DFT results

* 2H-tungsten(IV) selenide in P6_3/mmc, no. 194, biaxially strained by +0.5% in the (0001) plane: PBE+D3(BJ) hole effective mass (harmonic mean over directions) 0.806 m_e, total energy per atom referenced to zero strain 0.667 meV per atom, half-trace of the in-plane stress tensor (compression negative) 1.145 GPa [observed: WSe2 (2H (Bernal-stacked) bilayer, P63/mmc): hole mass = 0.38 m_e (few layers, 2 layers, scanning SET compressibility)]
* Mg2Pb3S4Se in Imm2, +2% biaxial strain in the (001) plane: rev-vdW-DF2 hole effective mass (harmonic mean over directions) 0.414 m_e
* Mg2HgCdSe4 in Pmm2, no. 25: r2SCAN meta-GGA (remark: doubtful) hole effective mass (harmonic mean over directions) 0.348 m_e
* BaNCTeCl in P2_1/m, no. 11, biaxially strained by +1.2% in the (100) plane: PW91 (remark: doubtful) hole effective mass (harmonic mean over directions) 1.711 m_e
* 27R-carborundum in R3m, no. 160: DFT (PBEsol) hole effective mass (harmonic mean over directions) 0.622 m_e [observed: SiC (4H, P63mc): hole mass = 1 m_e (300 K)]
* sodium bismuth disulfide in I4_1/amd, no. 141, +3% biaxial strain in (001), no Poisson relaxation: r2SCAN meta-GGA hole effective mass (harmonic mean over directions) 0.212 m_e, total energy per atom referenced to zero strain 19.96 meV per atom, half-trace of the in-plane stress tensor (compression negative) 4.319 GPa
* BiAgSbCl in R3m, no. 160, at a pressure of 1 GPa: PBE+D3(BJ) (remark: doubtful) hole effective mass (harmonic mean over directions) 0.198 m_e
* NaLaTi2O6 in P4/mmm: DFT (PBE) (remark: doubtful) hole effective mass (harmonic mean over directions) 1.276 m_e
* TiGeSi2O8 in Immm, no. 71, biaxially strained by -1% in the (100) plane: rSCAN hole effective mass (harmonic mean over directions) 1.409 m_e, total energy per atom referenced to zero strain 2.695 meV per atom
* β-GaInO3, biaxially strained by +1.5% in the (010) plane: DFT (PBEsol) (remark: doubtful) hole effective mass (harmonic mean over directions) 5.491 m_e
* wurtzite magnesium monoxide: r2SCAN meta-GGA hole effective mass (harmonic mean over directions) 1.078 m_e
* AlScYN3 in P3m1, no. 156: DFT-LDA (remark: doubtful: the gap is so narrow that the bands may be inverted) hole effective mass (harmonic mean over directions) 0.421 m_e
* ZrGeO4 in I-4m2: r2SCAN meta-GGA hole effective mass (harmonic mean over directions) 4.667 m_e
* lithium bismuthate in R-3, no. 148: SCAN hole effective mass (harmonic mean over directions) 3.457 m_e
* TiSnO3 in Amm2, no. 38, at a pressure of 5 GPa: DFT (PBE) hole effective mass (harmonic mean over directions) 0.423 m_e
* GaInBN3 in Amm2: rVV10 (remark: doubtful) hole effective mass (harmonic mean over directions) 0.393 m_e
* BiSH in P4/nmm, no. 129: LDA (VWN) hole effective mass (harmonic mean over directions) 0.474 m_e
* AlInSe3 in Cm, no. 8: r2SCAN+D4 (remark: doubtful) hole effective mass (harmonic mean over directions) 0.590 m_e
* SnHfSr2O6 in I4/m, no. 87, under uniaxial strain of -3% in the [110] direction: DFT (PBE) (remark: doubtful) hole effective mass (harmonic mean over directions) 2.054 m_e
* ZrHfGe2O8 in I-4, no. 82: DFT (PBE) (remark: doubtful) hole effective mass (harmonic mean over directions) 1.488 m_e
* SnSiO4 in Pmmm, at 10 GPa: DFT (PBE) hole effective mass (harmonic mean over directions) 1.617 m_e
* Pb2InCsF6 in R3, no. 146: DFT (PBE) (remark: doubtful) hole effective mass (harmonic mean over directions) 6.364 m_e
* ordered Sn0.75Ge0.25O in Cm, no. 8: r2SCAN+rVV10 hole effective mass (harmonic mean over directions) 0.821 m_e
* Ba4AlGa3Si4H4 in P3m1: optB88-vdW hole effective mass (harmonic mean over directions) 0.459 m_e